Calculated properties

rhombohedral ordered InSe<sub>0.5</sub>S<sub>0.5</sub> (space group No. 160) by MACE-MPA-0+D3(BJ) (machine-learned potential) => C<sub>44</sub> 9.36 GPa
orthorhombic HfZr<sub>2</sub>Ni<sub>3</sub>Al<sub>3</sub>(010) surface (space group No. 38), film 5.9 angstroms in thickness by DFT (PBEsol) => E<sub>vac</sub> − E<sub>F</sub> 3.73 eV
orthorhombic Zr<sub>2</sub>S<sub>3</sub>O (space group No. 26) by r2SCAN meta-GGA => calculated band gap 0.18 eV
rhombohedral GaAlO<sub>3</sub> (space group No. 160), 2D form, 1-layer slab by DFT-LDA (remark: doubtful) => electron affinity χ 7.42 eV
chalcopyrite MgSnAs<sub>2</sub>(110) surface, film 8.7 angstroms in thickness by revPBE+D3(BJ) => calculated minimum direct band gap 1.075 eV
rhombohedral PtCoOSe(11-20) surface (space group No. 160), film 9.4 angstroms in thickness by revPBE => E<sub>vac</sub> − E<sub>F</sub> 4.70 eV
rhombohedral ordered Sn<sub>0.2</sub>Si<sub>0.8</sub>C (space group No. 160), V<sub>Si</sub><sup>0</sup> (site 1 of 4), 40-atom supercell by GFN1-xTB (tight binding) => calculated widest band gap in the vicinity of the Fermi level 1.093 eV, calculated gap between the highest occupied and lowest unoccupied levels 0.345 eV
Si (space group Ia-3), (110) surface, 11.8 Å film, hydrogen-capped by RPBE (remark: doubtful: it includes the strain energy of another functional's geometry) => E<sub>surf</sub> with the bulk solid and H<sub>2</sub> molecules as reference states 0.137 J m⁻²
trigonal GaAl<sub>2</sub>As<sub>2</sub>Sb (space group No. 156), Ga<sub>Al</sub><sup>0</sup> (next to 1 As and 3 Sb), pure-element reservoirs, 24-atom supercell by DFT (PBEsol) => ΔE<sub>f</sub> 0.02 eV
orthorhombic Ta<sub>2</sub>O<sub>5</sub> (space group No. 55), V<sub>O</sub><sup>0</sup> (site 3 of 3), O-rich environment, 28 atoms per supercell by DFT (PBEsol) (remark: doubtful: it includes the strain energy of another functional's geometry) => ΔE<sub>f</sub> 6.35 eV
monoclinic Sb<sub>3</sub>GaSeS<sub>3</sub>Te<sub>2</sub> (space group No. 8) by SevenNet-0 (machine-learned potential) (remark: doubtful: it includes the strain energy of another functional's geometry) => formation energy per atom -0.23 eV per atom
monoclinic ordered In<sub>0.25</sub>Al<sub>0.75</sub>As(010) surface (space group No. 8), film 10.2 angstroms in thickness by PET-OMAD-S (machine-learned potential) => surface energy 0.63 J m⁻²
tetragonal TiN (space group No. 139), C<sub>N</sub>, doped with 25% carbon and biaxially strained by -0.75% in the (001) plane by LAK => density of states within about 0.4 eV of the Fermi energy 0.304 states/eV per atom
orthorhombic ordered Ga<sub>0.6</sub>Al<sub>0.4</sub>P<sub>0.8</sub>As<sub>0.2</sub> (space group No. 44) by SevenNet-l3i5 (machine-learned potential) => formation energy per atom -0.50 eV per atom
tetragonal Re<sub>3</sub>Ir (space group No. 139), Ir<sub>Re</sub><sup>0</sup> (site 1 of 2), 32-atom supercell by DFT (PBEsol) => density of states within about 0.4 eV of the Fermi energy 0.777 states/eV per atom
tetragonal HfTaC<sub>2</sub>(110) surface (space group No. 123), film 6.8 angstroms in thickness by DFT (PBE) => E<sub>vac</sub> − E<sub>F</sub> 3.25 eV
D024 TiPd<sub>3</sub> (space group No. 194) by MEAM (force field) => volume per atom 14.9 A^3/atom; vs expt.: TiPd3 (Pm-3m): volume 13.94 Å³/atom (diffraction)
triclinic SiO<sub>2</sub> (space group No. 1), Li<sub>i</sub><sup>0</sup>, 24-atom supercell by DFT (PBE) => calculated widest band gap in the vicinity of the Fermi level 5.218 eV, calculated gap between the highest occupied and lowest unoccupied levels 0.000 eV; vs expt.: undoped SiO2 (phase not stated): band gap 9.0 eV (300 K)
monoclinic MnFe<sub>3</sub>(010) surface (space group No. 12), film 4.8 angstroms in thickness by MEAM (force field) => surface energy 2.08 J m⁻²
monoclinic AgAl<sub>6</sub>(100) surface (space group No. 12), film 13.0 angstroms in thickness by DFT (PBEsol) => surface energy 1.17 J m⁻²
cubic C(111) surface (space group No. 227), d<sub>slab</sub> = 4.1 Å, hydrogen termination by DFT (PBEsol) => electron affinity χ 1.04 eV
Y3InN4 (space group R-3m), Cd substituting for Y (site 1 of 2), 1 in 12 by LAK => M<sub>tot</sub> per cell 1 μ_B, largest on-site spin moment 0.106 μ_B
monoclinic Ni<sub>2</sub>Al<sub>5</sub> (space group No. 12), V<sub>Al</sub><sup>0</sup> (next to 10 Al and 2 Ni), Ni-rich environment, 28 atoms per supercell by PET-OMat-S (machine-learned potential) => ΔE<sub>f</sub> 0.37 eV
tetragonal CdO (space group No. 136) by PBE+D3 (remark: doubtful: it includes the strain energy of another functional's geometry) => formation energy per atom -1.04 eV per atom; vs expt.: CdO (Fm-3m): formation enthalpy -62.35 kcal/mol (298 K)